Simulation summary

With r2SCAN+rVV10 with HSE06 band edges, we obtain for Sb incorporated on the Te sublattice (SbTe) in Ba2Ge2Te5 in No. 33 (under growth conditions most conducive to the defect, on the 4a site at (0.06, 0.68, 0.95)) a formation energy with Fermi level in mid gap of 0.77 eV.
Calculations on an O self-interstitial next to F incorporated on the O sublattice (O_i–F_O) in HfO2 (hafnium oxide) in No. 29 with HSE06 (remark: the host may rearrange around F_O–O_i(+1)) yield a binding energy (positive if they attract) (F_O(+1) + O_i(0) → F_O–O_i(+1)) of 0.15 eV.
With r²SCAN, we obtain for the Ba4YMn3O12 (01-12) surface in No. 166 (outermost layer BaO, subsurface Ba) a work function of 4.41 eV.
With r2SCAN+rVV10, we obtain for KB5O7(OH)2·H2O in P21/c an exfoliation energy of 37.8 meV/Å², an exfoliation energy of 39 meV/atom, a layer ionisation energy of 7.30 eV and a layer electron affinity of 0.85 eV.
Calculations on Eu on Zn's site in ZnAl2S4 in Fd-3m with r2SCAN with HSE06 band edges yield a transition level above valence band (+1/0) of 1.21 eV and a transition level below conduction band (+1/0) of 2.22 eV.
With r²SCAN, we obtain for a H interstitial next to an O-site vacancy (H_i–V_O) in Cu2O (cuprous oxide) in No. 224 (remark: the atom fills the vacancy) a transition level above valence band (+1/-1) of 0.48 eV.
Calculations on Li incorporated on the Mg sublattice (LiMg) in schafarzikite-type MgSb2O4 with DD-RSH-CAM (remark: further charges may be stable) yield a transition level above valence band (0/-1) of 1.08 eV and a transition level below conduction band (0/-1) of 3.18 eV.
With HSE06, we obtain for the (110) surface of double perovskite Ba2YSbO6 in Fm-3m (ending in 2 O over Ba2YSbO2, from the bulk band edges) an electron affinity of 1.01 eV.
With r²SCAN, we obtain for a neutral Cu vacancy in CuNbO3 in C2/m (site 4g at 0 0.15 0, Cu-rich) a formation energy of 0.54 eV.
Calculations on a N-site vacancy (VN) in β-strontium cyanamide (under the most favorable growth conditions for the defect) with r2SCAN with HSE06 band edges yield a formation energy with Fermi level at valence band top (charge +1) of -1.97 eV, a formation energy with Fermi level at valence band top (charge 0) of 1.60 eV and a formation energy with Fermi level at valence band top (charge -1) of 5.86 eV.
With r²SCAN, we obtain for the Heusler Co2ZrSn (100) surface in No. 225 (outermost layer a half layer of Co, subsurface ZrSn) a moment within spheres of topmost atoms (Co) of 1.21 μB.
Experimentally, Sr2TiSi2O8 (P4bm) has a volume of 13.38 Å³/atom (293 K, diffraction). Calculations on Sr2TiSi2O8 in P4bm with r²SCAN yield a volume of 13.7 Å³/atom.